First-principles data

crystal  symmetry  theory  result  experiment
tetragonal zirconium oxide Zr₂O  #136  r2SCAN meta-GGA  Zr 4d partial density of states at the Fermi level per eV per Zr atom 0.57; O 2p partial density of states at the Fermi level per eV per O atom 0.064  -
tetragonal scandium iridium oxide Sc₂IrO₆  #136  HSE06 hybrid DFT  calculated energy gap 1.5 eV  -
In3Sn4  I4/mmm  r2SCAN meta-GGA  5p orbital population per Sn atom (occupied states) 2.3; mean energy of the filled tin 5p states measured from the Fermi level -3.30 eV  -
orthorhombic yttrium bismuth oxide YBiO₃  #62  HSE06 hybrid DFT  calculated minimum direct energy gap 3.94 eV; calculated band gap including spin-orbit coupling 3.56 eV; calculated SOC-corrected minimum direct gap 3.56 eV  YBiO3 (defective fluorite-type cubic, Fm-3m): smallest direct gap = 3.6 eV (film, spectroscopic ellipsometry and optical transmission)
monoclinic yttrium sulfide  #12  r²SCAN + SOC  r2SCAN gap with SOC 2.00 eV  Y2S3 (monoclinic, P21/m): band gap = 2.58 eV
spinel magnesium indium selenide  -  r²SCAN+rVV10  avg. Bader charge (Mg) 1.65 e; avg. Bader charge (In) 1.29 e; avg. Bader charge (Se) -1.06 e  -
monoclinic strontium gadolinium ruthenium oxide Sr₂GdRuO₆  #14  r2SCAN meta-GGA  separation of the two highest valence bands in the VBM spin channel 0.06 eV  -
AgPSe4  C2/c  r²SCAN+rVV10 shifted to the HSE06 gap  n(0) 2.73; high-frequency dielectric constant 7.43; RI at 589 nm 3.15; long-wavelength birefringence 0.397; birefringence at 589 nm 0.463; direct absorption edge (α = 1 μm⁻¹) 1.73 eV  -
cubic Sc-Hf-Pd-Pt compound ScHfPdPt  #216  r2SCAN meta-GGA  Drude plasma frequency 5.79 eV; RMS Fermi velocity 5.54 ×10⁵ m/s; interconnect figure of merit ρλ 8.33 ×10⁻¹⁶ Ω m²  -
orthorhombic silver rhenium bromide Ag₃ReBr₈  #21  HSE06 hybrid DFT  calculated energy gap 0.0 eV  -
tetragonal silver mercury aluminum selenide AgHg₂AlSe₄  #121  r²SCAN+rVV10 shifted to the HSE06 gap  RI at 589 nm (polarization ⊥ c) 3.02; RI at 589 nm (along c) 3.00  -
KCeSe2  R-3m  r²SCAN+rVV10  3p orbital population per K atom (occupied states) 6.0; mean energy of the filled potassium 3p states measured from the valence band edge -14.33 eV; 5d orbital population per Ce atom (occupied states) 1.7; 4f orbital population per Ce atom (occupied states) 1.2; mean energy of the filled cerium 4f states measured from the valence band edge -0.26 eV; 4p orbital population per Se atom (occupied states) 4.8  -
orthorhombic Ni-Pd-Cu compound Ni₅Pd₆Cu  #71  r2SCAN meta-GGA  average Bader volume of Ni 10.9 Å^3; average Bader volume of Pd 15.1 Å^3; average Bader volume of Cu 10.9 Å^3  -
NiCu5  Cmmm  r2SCAN meta-GGA  minimum Ni–Cu interatomic distance 2.49 Å; closest Cu–Cu contact distance 2.50 Å  -
monoclinic magnesium beryllium telluride MgBe₂Te₃  #9  r²SCAN+rVV10  electron band mass 0.38 m₀  -
orthorhombic NiCoGeO₄  #74  r²SCAN+U  average Bader volume of Ni 8.4 Å^3; average Bader volume of Co 8.5 Å^3; average Bader volume of Ge 7.9 Å^3; average Bader volume of O 11.6 Å^3  -
tetragonal GdZnSbO  #129  r2SCAN meta-GGA  electron band mass 0.40 m₀  -
tetragonal platinum gold bismuth antimonide Pt₇AuBi₂Sb₂  #139  r2SCAN meta-GGA  small-sphere absorption in water over the 400–700 nm range 17 μm²/μm³; small-sphere absorption in water over the 700–1350 nm range 3.3 μm²/μm³  -
La3Cu4Al4  I-43m  r2SCAN meta-GGA  principal component of the electric field gradient at the lanthanum site -12.8 ×10²¹ V/m²; η of the EFG at La 0.00; magnitude of the La quadrupole coupling constant 63.6 MHz; highest ν_NQR(La) 13.6 MHz; principal component of the electric field gradient at the copper site -0.76 ×10²¹ V/m²; η of the EFG at Cu 0.00  -
Ca2Cu(PO4)2  C2/m  r²SCAN+U  enthalpy of formation -2.7 eV atom⁻¹  -
orthorhombic MgBr₂·H₂O  #62  r²SCAN+rVV10  m_e* along a 0.32 m₀; electron m* (∥ b) 0.33 m₀; conduction-band effective mass along c 0.35 m₀  -
orthorhombic calcium nickel phosphide CaNi₂P₄  #70  r2SCAN meta-GGA  avg. Bader charge (Ca) 1.47 e; avg. Bader charge (Ni) 0.04 e; avg. Bader charge (P) -0.39 e  -
trigonal lanthanum yttrium gold silicide LaYAu₂Si₂  #164  r2SCAN meta-GGA  calculated energy gap 0.0 eV  -
MgHfN2  I41/amd  r2SCAN meta-GGA  B_0 206 GPa  -